Simulation summary

Calculations on Ca2MnI6 in P-31m (at 2 GPa) with CAM-B3LYP yield a maximum local spin moment of 4.523 μB.
Calculations on MoS₂ (molybdenum disulphide) in P6₃mc, No. 186 with HSE06+D3(BJ) yield a density of states N(E) averaged over approximately EF ± 0.2 eV of 0.255 states/eV per atom.
With r2SCAN+rVV10, we obtain for Co3Al4 in I4/mmm an E_form of -0.33 eV atom⁻¹.
Calculations on ZrSi2 in Cmcm (-1% biaxial strain in the (010) plane) with PET-MAD-S 1.6 (machine-learned potential) yield a mean atomic volume of 16.5 Å^3/atom. In the lab, unstrained ZrSi2 (Cmcm) shows a volume of 16.79 Å³/atom (diffraction).
With LDA, we obtain for MgPb2I6 in C2/m (remark: doubtful) an orientationally averaged effective hole mass (harmonic average) of 1.194 mₑ.
With MACE-MPA-0 (machine-learned potential), we obtain for Ta₅Ni in P4/mmm, No. 123 a shear modulus (VRH average) of 45.28 GPa, a Hill-averaged Young's modulus of 126.5 GPa, a C11 of 263.8 GPa, a C12 of 202.8 GPa, a C13 of 163.8 GPa and a C33 of 257.0 GPa.
With MACE-MPA-0 (machine-learned potential), we obtain for YRh₂GaSi in P4/nmm, No. 129 a C44 of 35.83 GPa, a Voigt-Reuss-Hill Poisson ratio ν_VRH of 0.370, a longitudinal sound velocity vl (polycrystalline) of 4.847 km s⁻¹, a S-wave velocity of the polycrystalline material of 2.201 km s⁻¹ and a θD from the mean sound velocity of 285.9 K.
With HSEsol, we obtain for Al₆Te₂Se₃S in P3m1, No. 156 (-1% biaxial strain in the (0001) plane) a calculated energy gap of 1.39 eV.
With PBEsol, we obtain for Ta2NbW2V4 in C2/m (on the lattice of Ta2NbW2Mo4) a density of states N(E) averaged over approximately EF ± 0.2 eV of 1.356 states/eV per atom.
Calculations on SrMg₂O₃ in Immm, No. 71 (on the lattice of BaMg2O3) with AM05 yield a calculated direct band gap of 2.973 eV.
With PET-OMat-S (machine-learned potential), we obtain for Co₃Ni₂Cu in P4mm, No. 99 a mean atomic volume of 11.0 Å^3/atom.
Calculations on CeY3Rh4P4 in C2 (+2% biaxial strain in the (001) plane, other dimensions held) with r2SCAN (remark: doubtful: the average over energy may be far from the value at the Fermi level itself, and can even change the other way) yield a density of states N(E) averaged over approximately EF ± 0.4 eV of 0.931 states/eV per atom.
Calculations on Fe₂PtPd₂Ni₂ in C2/m, No. 12 with PBEsol yield a mean atomic volume of 12.7 Å^3/atom.
With SevenNet-0 (machine-learned potential), we obtain for Zn₂Hf₇O₁₆ in R3̄, No. 148 a mean atomic volume of 12.0 Å^3/atom.
With HSE06, we obtain for double perovskite Cs₂NaYbCl₆ (+1.2% biaxial strain in the (001) plane) a volumetric mass density of 3.552 g/cc, an average nearest-neighbor distance of 2.847 Å, a shortest center-to-vertex distance in the Cl coordination polyhedron of 2.577 Å, a first-shell Cl bond distance (max.) of 2.846 Å and an out-of-plane strain ε⊥ for the (001) orientation of -0.655 %.
With PBEsol, we obtain for Co₃Ge₂S₂ in R3̄m, No. 166 an a-axis length of 5.107 Å, a unit-cell edge length c of 12.30 Å, a volumetric mass density of 6.923 g/cc, an average nearest-neighbor distance of 2.244 Å, a shortest center-to-vertex distance in the Co coordination polyhedron of 2.125 Å and a first-shell Co bond distance (max.) of 2.125 Å.
Calculations on perovskite bismuth indate in Pna2₁, No. 33 (+0.75% biaxial strain in the (100) plane) with r2SCAN yield a median photon energy of the optical transitions of 6.440 eV, an elastic strain energy of 0.434 meV per atom and a mean in-plane normal stress in the tension-positive convention of 0.919 GPa.
Calculations on SrCaMg₄Al₄N₈ in P1, No. 1 (+2.25% biaxial strain in the (001) plane) with vdW-DF2 yield an elastic strain energy of 9.496 meV per atom and a mean in-plane normal stress in the tension-positive convention of 5.223 GPa.
Calculations on WPtS₄ in P3̄m1, No. 164 with GFN1-xTB (tight binding) (remark: doubtful: it relaxed to a cell whose proportions differ from the given one's by over 8%) yield a mean atomic volume of 16.6 Å^3/atom.
Calculations on Ca2Co2N3 in C2/m (at 15 GPa) with PBEsol yield a calculated energy gap of 0.00 eV.
Calculations on Mg₃Sn₂Se₂Te₃ in C2/m, No. 12 with MACE-MPA-0 (machine-learned potential) yield a lowest optical-branch frequency at the BZ center (negative for an imaginary mode) of -58.40 cm⁻¹.
With r2SCAN, we obtain for Pb2SnS3 in I4/mmm a volumetric mass density of 6.699 g/cc, an average nearest-neighbor distance of 2.923 Å, an a-axis length of 4.190 Å, a unit-cell edge length c of 17.77 Å and a mean distance between the tin site and the 6 closest atoms of 2.942 Å.
With PBEsol, we obtain for Mg₃Nb₂Se₈ in C2/m, No. 12 a mean atomic volume of 24.9 Å^3/atom.
Calculations on C₆NH₆Br₃ in P2₁/m, No. 11 (-2% biaxial strain in the (001) plane) with SCAN yield a calculated energy gap of 3.74 eV.